1. ErNiGe3 [Cmmm]: DFT-PBE a 4.080 angstrom, cell parameter along the b axis 21.66 angstrom, c-axis length 4.076 angstrom
2. monoclinic Mo₃WSeTe₇ [Pm, #6], +0.5% [100] uniaxial strain: PBE+D3(BJ) a 6.269 angstrom, cell parameter along the b axis 3.443 angstrom, c-axis length 13.28 angstrom, density ρ 8.373 g/cm³, average nearest-neighbor distance ⟨dNN⟩ 2.708 angstrom, minimum first-shell coordination distance d_min of Se 2.631 angstrom
3. rhombohedral AlGaIn₂O₆ [R3, #146]: DFT-PBE a 5.257 angstrom, c-axis length 13.78 angstrom, density ρ 6.377 g/cm³, average nearest-neighbor distance ⟨dNN⟩ 1.974 angstrom, minimum first-shell coordination distance d_min of Ga 1.965 angstrom, maximum first-shell Ga–neighbour separation r_max 2.135 angstrom
4. monoclinic SnTiSe₄ [P2/m, #10], (100) plane strained biaxially by -1%: r2SCAN+D3(BJ) a 6.105 angstrom, cell parameter along the b axis 3.645 angstrom, c-axis length 6.486 angstrom, density ρ 5.551 g/cm³, average nearest-neighbor distance ⟨dNN⟩ 2.594 angstrom, minimum first-shell coordination distance d_min of Sn 2.672 angstrom
5. tetragonal ZnCu₂Ni [P4/mmm, #123], (001) plane strained biaxially by -1%: DFT-PBEsol a 3.507 angstrom, c-axis length 3.689 angstrom, density ρ 9.194 g/cm³, average nearest-neighbor distance ⟨dNN⟩ 2.480 angstrom, minimum first-shell coordination distance d_min of Cu 2.480 angstrom, maximum first-shell Cu–neighbour separation r_max 2.545 angstrom [observed: unstrained ZnCu2Ni (P4/mmm): a = 3.635, c = 3.635 Å]
6. hexagonal CdCaAsCl [P-6m2, #187]: DFT-PBEsol a 4.641 angstrom, c-axis length 5.986 angstrom, density ρ 3.909 g/cm³, average nearest-neighbor distance ⟨dNN⟩ 2.679 angstrom
7. Ga3As2Sb [Imm2], -2% biaxial strain in the (100) plane: DFT-PBEsol a 4.185 angstrom, cell parameter along the b axis 12.12 angstrom, c-axis length 5.703 angstrom, density ρ 5.521 g/cm³, average nearest-neighbor distance ⟨dNN⟩ 2.461 angstrom, minimum first-shell coordination distance d_min of Sb 2.592 angstrom
8. monoclinic ordered Hf₀.₅Zr₁.₅Cu [P2/m, #10]: DFT-PBE a 6.046 angstrom, cell parameter along the b axis 4.546 angstrom, c-axis length 8.840 angstrom, density ρ 8.296 g/cm³, average nearest-neighbor distance ⟨dNN⟩ 2.844 angstrom, cell angle beta (conventional cell) 107.4 degrees
9. orthorhombic RhFe₂YGe₂ [Cmmm, #65]: DFT-PBE a 5.172 angstrom, cell parameter along the b axis 9.597 angstrom, c-axis length 3.800 angstrom
10. rhombohedral BiLiO₃ [R-3, #148]: DFT-PBEsol a 5.467 angstrom, c-axis length 14.43 angstrom, density ρ 7.042 g/cm³, average nearest-neighbor distance ⟨dNN⟩ 2.098 angstrom
11. tetragonal Al₂YLaO₆ [P4/mmm, #123], at p = 1.5 GPa: DFT-r2SCAN a 3.725 angstrom, c-axis length 7.449 angstrom, density ρ 6.069 g/cm³, average nearest-neighbor distance ⟨dNN⟩ 2.005 angstrom
12. hexagonal MoTaSe₄ [P-6m2, #187], +2.4% [1-100] uniaxial strain: PBE+D3(BJ) a 3.408 angstrom, c-axis length 12.62 angstrom, density ρ 7.872 g/cm³, average nearest-neighbor distance ⟨dNN⟩ 2.560 angstrom, minimum first-shell coordination distance d_min of Se 2.541 angstrom, maximum first-shell Se–neighbour separation r_max 2.598 angstrom
13. trigonal Mn₂Na₁₄O₉ [P-3, #147]: PBE+U a 6.736 angstrom, c-axis length 9.437 angstrom [observed: a = 6.669, c = 9.353 Å (diffraction)]
14. monoclinic CdCa₅O₆ [Cm, #8]: DFT-PBEsol a 11.66 angstrom, cell parameter along the b axis 3.944 angstrom, c-axis length 8.286 angstrom, density ρ 3.562 g/cm³, average nearest-neighbor distance ⟨dNN⟩ 2.265 angstrom, cell angle beta (conventional cell) 90.93 degrees
15. wurtzite CuCl [P6₃mc, #186], +1.6% [1-100] uniaxial strain: DFT-PBE a 3.856 angstrom, c-axis length 6.298 angstrom, density ρ 4.104 g/cm³, average nearest-neighbor distance ⟨dNN⟩ 2.339 angstrom, minimum first-shell coordination distance d_min of Cu 2.339 angstrom, maximum first-shell Cu–neighbour separation r_max 2.360 angstrom [observed: unstrained CuCl (cubic, F-43m): density = 4.14 g/cm³ (298 K); unstrained CuCl (wurtzite, P63mc): a = 3.91, c = 6.42 Å (high-temperature phase)]
16. trigonal Nb₃Ta₃CN₂ [P3m1, #156], (0001) plane strained biaxially by -2.25%: DFT-PBEsol a 3.032 angstrom, c-axis length 14.80 angstrom, density ρ 12.14 g/cm³, average nearest-neighbor distance ⟨dNN⟩ 2.148 angstrom, minimum first-shell coordination distance d_min of Ta 2.139 angstrom, maximum first-shell Ta–neighbour separation r_max 2.154 angstrom
17. tetragonal NiLaBN [P4/nmm, #129], (110) plane strained biaxially by +2.4%: DFT-PBEsol a 3.721 angstrom, c-axis length 7.546 angstrom, density ρ 7.077 g/cm³, average nearest-neighbor distance ⟨dNN⟩ 1.906 angstrom, minimum first-shell coordination distance d_min of Ni 2.152 angstrom, maximum first-shell Ni–neighbour separation r_max 2.152 angstrom [observed: unstrained NiLaBN (tetragonal, P4/nmm): a = 3.725 Å]
18. trigonal LuLaO₃ [P3m1, #156]: DFT-PBE a 3.786 angstrom, c-axis length 17.96 angstrom, density ρ 8.084 g/cm³, average nearest-neighbor distance ⟨dNN⟩ 2.331 angstrom
19. tetragonal ordered Hf₀.₅Zr₀.₅O₂ [P-4m2, #115], (001) plane strained biaxially by +1%: DFT-PBEsol a 3.605 angstrom, c-axis length 5.134 angstrom, density ρ 8.306 g/cm³, average nearest-neighbor distance ⟨dNN⟩ 2.076 angstrom, minimum first-shell coordination distance d_min of Zr 2.082 angstrom, maximum first-shell Zr–neighbour separation r_max 2.082 angstrom
20. LiCuIn2Se4 [I-4]: DFT-PBEsol a 5.831 angstrom, c-axis length 11.72 angstrom, density ρ 5.135 g/cm³, average nearest-neighbor distance ⟨dNN⟩ 2.468 angstrom, minimum first-shell coordination distance d_min of In 2.600 angstrom, maximum first-shell In–neighbour separation r_max 2.606 angstrom
21. monoclinic SnSi₂Ge₃ [Cm, #8], Imm2-type ordering: DFT-PBEsol a 7.014 angstrom, cell parameter along the b axis 12.12 angstrom, c-axis length 4.038 angstrom, density ρ 4.647 g/cm³, average nearest-neighbor distance ⟨dNN⟩ 2.430 angstrom
22. cinnabar-type HgO: PBE+D3(BJ) a 3.650 angstrom, c-axis length 8.811 angstrom, density ρ 10.61 g/cm³ [observed: a = 3.577, c = 8.681 Å (trigonal), density = 11.14 g/cm³ (trigonal)]
23. monoclinic NbTa₅ [P2/m, #10], (001) plane strained biaxially by +0.5%: DFT-r2SCAN a 2.879 angstrom, cell parameter along the b axis 4.702 angstrom, c-axis length 8.059 angstrom, density ρ 15.19 g/cm³, average nearest-neighbor distance ⟨dNN⟩ 2.841 angstrom, minimum first-shell coordination distance d_min of Nb 2.843 angstrom
24. hexagonal MnInO₃ [P6₃/mmc, #194], (0001) plane strained biaxially by -1.6%: DFT-PBEsol (remark: not the ground state) a 3.312 angstrom, c-axis length 11.92 angstrom, density ρ 6.386 g/cm³, average nearest-neighbor distance ⟨dNN⟩ 1.974 angstrom, minimum first-shell coordination distance d_min of O 1.912 angstrom, maximum first-shell O–neighbour separation r_max 1.933 angstrom
25. GaAlN2 [P2/m]: DFT-PBEsol a 5.069 angstrom, cell parameter along the b axis 2.925 angstrom, c-axis length 7.167 angstrom, density ρ 5.846 g/cm³, average nearest-neighbor distance ⟨dNN⟩ 2.054 angstrom, cell angle beta (conventional cell) 90.01 degrees
26. trigonal InAl₂N₃ [P-3m1, #164], (0001) plane strained biaxially by +1%: DFT-PBE a 3.057 angstrom, c-axis length 7.496 angstrom, density ρ 5.768 g/cm³, average nearest-neighbor distance ⟨dNN⟩ 2.125 angstrom, minimum first-shell coordination distance d_min of Al 2.084 angstrom, maximum first-shell Al–neighbour separation r_max 2.116 angstrom
27. tetragonal Au₄Co₉Eu [I4/mcm, #140]: PBE+U a 8.417 angstrom, c-axis length 11.91 angstrom
28. NiAs-type FeTe, initial space group P63/mmc: DFT-PBEsol a 4.010 angstrom, c-axis length 4.976 angstrom, density ρ 8.792 g/cm³, average nearest-neighbor distance ⟨dNN⟩ 2.558 angstrom, shortest distance between iron and a neighbouring atom 2.488 angstrom [observed: a = 3.8, c = 5.65 Å (NiAs type); FeTe (tetragonal, P4/nmm): density = 6.8 g/cm³ (298 K)]
29. HfTi7Si8 [Pm], -1.5% biaxial strain in the (001) plane: DFT-PBEsol a 4.931 angstrom, cell parameter along the b axis 7.173 angstrom, c-axis length 6.612 angstrom, density ρ 5.242 g/cm³, average nearest-neighbor distance ⟨dNN⟩ 2.455 angstrom, minimum first-shell coordination distance d_min of Ti 2.516 angstrom
30. SnGeSi4N8 [Pm]: DFT-PBE a 7.889 angstrom, cell parameter along the b axis 3.035 angstrom, c-axis length 8.012 angstrom, density ρ 4.130 g/cm³, average nearest-neighbor distance ⟨dNN⟩ 1.769 angstrom, cell angle beta (conventional cell) 119.4 degrees
31. tetragonal Sb₂OSe₂ [P4/nmm, #129]: PBE+D3(BJ) a 3.946 angstrom, c-axis length 14.04 angstrom, density ρ 6.342 g/cm³, average nearest-neighbor distance ⟨dNN⟩ 2.516 angstrom, minimum first-shell coordination distance d_min of O 2.316 angstrom, maximum first-shell O–neighbour separation r_max 2.316 angstrom
32. orthorhombic HfTiCrN₃ [Imm2, #44]: DFT-PBEsol a 3.039 angstrom, cell parameter along the b axis 4.317 angstrom, c-axis length 9.006 angstrom, density ρ 9.006 g/cm³, average nearest-neighbor distance ⟨dNN⟩ 2.090 angstrom, minimum first-shell coordination distance d_min of Hf 2.155 angstrom